GLLB-SC predicts that CdHgS2 (space group Cm) (+1% uniaxial strain along [100], other dimensions held) has a hole conductivity effective mass (directional harmonic mean) of 0.258 m_e.

GGA-PBE gives FeNi2Ge (space group P4/mmm) (+2% biaxial strain in the (001) plane) (remark: not the ground state) a calculated E$_{gap}$ of 0.00 eV.

As measured, unstrained PtS (P42/mmc) has a volume of 18.36 Å³/atom (diffraction). SevenNet-0 (machine-learned potential) predicts that PtS (space group P42/mmc) (+2% biaxial strain in the (001) plane) has a V/N of 19.6 Å^3/atom.

GGA-PBEsol gives ordered Hf$_{0.5}$Zr$_{0.5}$O$_2$ (space group P$\bar{4}$m2) an E$_f$ of -3.59 eV/atom.

BLYP gives the Ru-Ni compound RuNi (space group P4/mmm) (+3% uniaxial strain along [100]) an electronic density of states near the Fermi level (within about 0.2 eV) of 1.316 states/eV per atom and an average v$_F$ of 3.930 10⁵ m/s.

GGA-PBEsol predicts that ThHg2 (space group P63/mmc) has an E$_f$ of -0.39 eV/atom.

GGA-PBE predicts that ordered Hf$_{0.4}$Zr$_{0.6}$O$_2$ (space group R$\bar{3}$m) (at 7.5 GPa) has a V/N of 10.7 Å^3/atom.

As measured, ZrO2 (P21/c) at ambient pressure has a band gap of 5.5 eV. GGA-PBE gives monoclinic ZrO$_2$ (space group P2$_1$/c) (at 8 GPa) a calculated E$_{gap}$ of 4.10 eV.